FeCuCl$_{4}$, isolated sheet, biaxial in-plane strain ε = +0.5% by DFT-PBEsol => E$_{vac}$ − E$_{F}$ 6.1 eV
α-germanium(II) selenide (Pnma, #62) by GW (G0W0 from PBE) => theoretical lowest direct band-gap energy E$_{dir}$ 1.203 eV; vs lab value: smallest direct gap = 1.21 eV (orthorhombic layered, 300 K, photoreflectance)
monoclinic NbV$_{2}$IrO$_{8}$ (C2/m, #12) by vdW-DF-C09 => electronic density of states near the Fermi level (within about 0.4 eV) 0.384 states/eV per atom, spin polarisation near the Fermi level 61.38 %, highest spin magnetic moment among all atomic sites 0.781 μ_B
anatase-type tin(IV) oxide (I4$_{1}$/amd, #141), (001) plane strained biaxially by -1.2% by PBE+D3 => theoretical band gap 1.4 eV; vs lab value: unstrained SnO2 (P42/mnm): band gap = 3.47 eV (298 K)
antiperovskite SnCa$_{3}$O (Pm$\bar{3}$m, #221), +2.25% uniaxial strain parallel to [001] by DFT-PBE => ρ$_{calc}$ 3.666 g cm⁻³, avg. NN distance r$_{NN}$ 2.626 Å, distance from oxygen to the closest atom in its first coordination shell 2.413 Å, longest O–X distance (X = first-shell neighbor) 2.479 Å, average strain perpendicular to the loading direction -0.458 %
cubic Sc$_{3}$BBi (Pm$\bar{3}$m, #221) by DFT-PBE => electronic density of states near the Fermi level (within about 0.2 eV) 0.524 states/eV per atom
rhombohedral lithium gallium ditelluride (LiGaTe$_{2}$) (R3m, #160), in the unit cell of LiAlTe$_{2}$ by DFT-PBEsol => theoretical band gap 0.0 eV; vs lab value: unstrained LiGaTe2 (chalcopyrite, I-42d): band gap = 2.41 eV (single crystal, 298 K)
rhombohedral Mn$_{4}$WVHf$_{2}$ (R$\bar{3}$m, #166) by DFT-PBEsol => volume 14 Å^3/atom
CaBSiN (P4/nmm) by DFT-PBEsol => theoretical band gap 0.0 eV
cubic SnCuAg$_{2}$ (Fm$\bar{3}$m, #225) by PET-OMat-S (machine-learned potential) => softest optical mode frequency at q = 0 (negative if unstable) 81.88 cm^-1
rhombohedral HfSiCSn (R3m, #160), at p = 3 GPa by DFT-PBE => volume 18 Å^3/atom
cubic NbZrBaKO$_{6}$ (F$\bar{4}$3m, #216), (001) plane strained biaxially by +1.6% by DFT-PBEsol (remark: doubtful: the result may have an error that comes from the set-up or the analysis) => electron effective mass m* 0.49 mₑ